Simulation summary

Cu<sub>2</sub>CoCrO<sub>4</sub> (space group P-3m1); r²SCAN+U; atomic volume 10 Å³/atom
Ge2SbS3 (space group P21/m); r²SCAN+rVV10; mean vibrational wavenumber of the Ge sublattice 140 1/cm; mean vibrational wavenumber of the Sb sublattice 106 1/cm; mean vibrational wavenumber of the S sublattice 222 1/cm
Zn2NI (space group Pnma), electrons; r²SCAN+SOC; max. power factor/τ (T = 300 K) 1.8 ×10¹⁰ W/(m K² s); max. power factor/τ (T = 600 K) 5.0 ×10¹⁰ W/(m K² s); max. power factor/τ (T = 900 K) 9.0 ×10¹⁰ W/(m K² s)
LaHfSbO<sub>6</sub> (space group P-31c), at 600 K; r²SCAN; a-axis lattice thermal conductivity of a single 100 nm grain 2.6 W/(m·K); κ<sub>L</sub> along b in a single 100 nm grain 2.6 W/(m·K); intragranular κ<sub>lat</sub> along the c axis (grain size 100 nm) 2.0 W/(m·K)
CuBC<sub>4</sub>N<sub>4</sub> (space group P-43m), mobile electrons; r²SCAN+SOC; S at carrier concentration 1e+18 cm⁻³ and T = 300 K -782 μV K⁻¹; S at carrier concentration 1e+19 cm⁻³ and T = 300 K -584 μV K⁻¹; S at carrier concentration 1e+20 cm⁻³ and T = 300 K -386 μV K⁻¹; S at carrier concentration 1e+21 cm⁻³ and T = 300 K -192 μV K⁻¹
GeAsS (space group Pnna), holes; HSE06+SOC; S at carrier concentration 1e+18 cm⁻³ and T = 300 K 576 μV K⁻¹; S at carrier concentration 1e+19 cm⁻³ and T = 300 K 382 μV K⁻¹; S at carrier concentration 1e+20 cm⁻³ and T = 300 K 215 μV K⁻¹; S at carrier concentration 1e+21 cm⁻³ and T = 300 K 101 μV K⁻¹
Al<sub>2</sub>AsP (space group P-4m2); r²SCAN; atomic volume 22 Å³/atom
SrSb<sub>2</sub>O<sub>6</sub> (space group P6<sub>3</sub>/mcm), at 300 K; r²SCAN; upper cut-off frequency enclosing 50% of the integrated spectral thermal conductivity κ(ω) for 100 nm grains 88 1/cm; upper cut-off frequency enclosing 90% of the integrated spectral thermal conductivity κ(ω) for 100 nm grains 298 1/cm
SiO<sub>2</sub> (space group R-3), hole transport; r²SCAN+SOC (remark: The holes are so heavy that they may hop rather than move in bands, which the calculation assumes); max. power factor/τ (T = 300 K) 7.9 ×10¹⁰ W/(m K² s); max. power factor/τ (T = 600 K) 9.2 ×10¹⁰ W/(m K² s); max. power factor/τ (T = 900 K) 10 ×10¹⁰ W/(m K² s)
CrPSe<sub>3</sub>S (space group C2/m); r²SCAN+rVV10; Cr rms displacement from equilibrium along a, ⟨u_a²⟩^(1/2), at 298 K 0.083 Å; rms vibrational amplitude of Cr in the b direction at 298 K 0.092 Å; root-mean-square displacement of chromium along the c axis at 298 K 0.115 Å; P rms displacement from equilibrium along a, ⟨u_a²⟩^(1/2), at 298 K 0.082 Å; rms vibrational amplitude of P in the b direction at 298 K 0.100 Å; root-mean-square displacement of phosphorus along the c axis at 298 K 0.114 Å
La<sub>2</sub>Ni<sub>2</sub>In (space group P4/mbm); r²SCAN; plasma frequency 3.7 eV; Fermi-surface rms of the electron group velocity 0.41 ×10⁶ m/s; Allen–Dynes logarithmically averaged phonon energy 8.6 meV; Allen–Dynes root-mean-square phonon frequency ω<sub>2</sub> 10 meV; λ⟨ω²⟩ 73 meV²; phonon energy at which the cumulative electron-phonon coupling λ(ω) reaches half its total 8.4 meV
C<sub>6</sub>H<sub>8</sub>MnO<sub>4</sub>S<sub>2</sub> (space group P2<sub>1</sub>2<sub>1</sub>2); r²SCAN+rVV10 and HSE06; maximum longitudinal piezoelectric stress coefficient 0.02 C m⁻²; max. longitudinal piezo coefficient d 0.3 pC/N; magnitude of the hydrostatic piezoelectric coefficient d<sub>h</sub> 0.0 pC/N; maximum k_t² 0.0 %; square of the largest thickness-shear coupling factor k 0.7 %; max. e31,f (clamped film) 0.09 C m⁻²
CuSbF7 (space group Imma); r²SCAN; square root of the per-axis mean-square displacement (MSD) of Cu at 298 K 0.118 Å; square root of the per-axis mean-square displacement (MSD) of Sb at 298 K 0.138 Å; square root of the per-axis mean-square displacement (MSD) of F at 298 K 0.184 Å
YAgTe<sub>2</sub> (space group P-42<sub>1</sub>m); r²SCAN+rVV10; dν/dP of the highest-wavenumber mode 7.3 cm-1/GPa; Grüneisen parameter of the highest-frequency mode 2.10; minimum mode Grüneisen parameter γ<sub>min</sub> (ω ≥ 50 cm-1) 1.0; incompressibility 47 GPa
Sc<sub>2</sub>Se<sub>2</sub>S (space group C2/m), hole transport; HSE06+SOC; S at carrier concentration 1e+18 cm⁻³ and T = 900 K 604 μV K⁻¹; S at carrier concentration 1e+19 cm⁻³ and T = 900 K 407 μV K⁻¹; S at carrier concentration 1e+20 cm⁻³ and T = 900 K 220 μV K⁻¹; S at carrier concentration 1e+21 cm⁻³ and T = 900 K 91 μV K⁻¹
rhombohedral SbI<sub>3</sub>; r²SCAN+rVV10; hull distance 0.0 meV/atom; cohesive energy of the solid 2.16 eV per atom; mass per unit volume 5.07 g/cm3; formation energy with SOC -0.352 eV per atom; vs observed: cohesive energy = 1.73 eV per atom (heats of formation), density = 4.92 g/cm³ (290 K), formation enthalpy = -100.4 kJ/mol (298 K)